CoAl (R-3m), +1.5% uniaxial strain along [11-20] by PBE -> calculated band gap 0.00 eV [lab value: unstrained CoAl (Pm-3m): band gap 0 eV (metallic, no gap)]
Pb2MnTiSi2 (#12) by SCAN -> calculated band gap 0.00 eV
Zn2Nb (#227), constrained to the ZrZn2 lattice by PBE -> calculated band gap 0.00 eV
RhNb3 (#223), biaxially strained by -0.8% in the (001) plane by WC -> calculated band gap 0.00 eV [lab value: unstrained RhNb3 (Pm-3n): band gap 0 eV (a metal, no gap)]